zinc tin antimonide [#122], temperature: 300 by r2SCAN+rVV10 => lattice thermal conductivity in its best direction at 300 K by the Boltzmann equation in r2SCAN 12.62 W/(m K), mean lattice thermal conductivity with one isotope of each element at 300 K by the Boltzmann equation in r2SCAN 12.68 W/(m K), share of the heat-carrying phonons' scattering that is by four-phonon collisions at 300 K by the Boltzmann equation in r2SCAN 15.3 %, free path beyond which half of the heat is carried at 300 K by the Boltzmann equation in r2SCAN 188.8 nm, lattice thermal conductivity along a at 300 K by the Boltzmann equation in r2SCAN 12.62 W/(m K), lattice thermal conductivity along b at 300 K by the Boltzmann equation in r2SCAN 12.62 W/(m K); vs measured: thermal conductivity = 4.1 W/(m K) (polycrystal, 85% dense, 295 K, less the electrons' part, laser flash)